Magnéli phase V9O17: theory against experiment

Volume
- calculated, SevenNet-l3i5 (machine-learned potential): 10.53 Å³/atom
- calculated, DFT-r2SCAN: 9.897 Å³/atom
- calculated, r²SCAN+U: 10.03 Å³/atom
- calculated, DFT-PBEsol: 9.739 Å³/atom
- measured: 9.96 Å³/atom (diffraction)